First-principles data

| compound | space group | measured | method | remark | result |
|---|---|---|---|---|---|
| FeO | C2/m | FeO (Fm-3m): ordered moment 4.03 μB (for Fe, for the composition Fe₀.₉₉O, at 8 K, by neutron diffraction, on a powder) | r2SCAN meta-GGA | - | largest atomic moment 3.46 μB; magnetisation 0.00 T; size of the spin polarisation at Fermi level 0.00 %; lead of parallel spins over the best other order -22.5 meV per magnetic atom |
| VNb₃TiTe₄ | #8 | - | r2SCAN meta-GGA | - | largest atomic moment 1.92 μB; magnetisation 0.00 T; size of the spin polarisation at Fermi level 0.00 %; lead of parallel spins over the best other order -5 meV per magnetic atom |
| Ca₅CAs₂ | #19 | - | r2SCAN meta-GGA | - | largest atomic moment 0.49 μB; magnetisation 0.00 T; lead of parallel spins over the best other order -11 meV per magnetic atom |
| NiCo₂As | #63 | - | r2SCAN meta-GGA | the magnetic order is undecided | largest atomic moment 1.81 μB; magnetisation 0.80 T; size of the spin polarisation at Fermi level 38 %; lead of parallel spins over the best other order 0.0 meV per magnetic atom |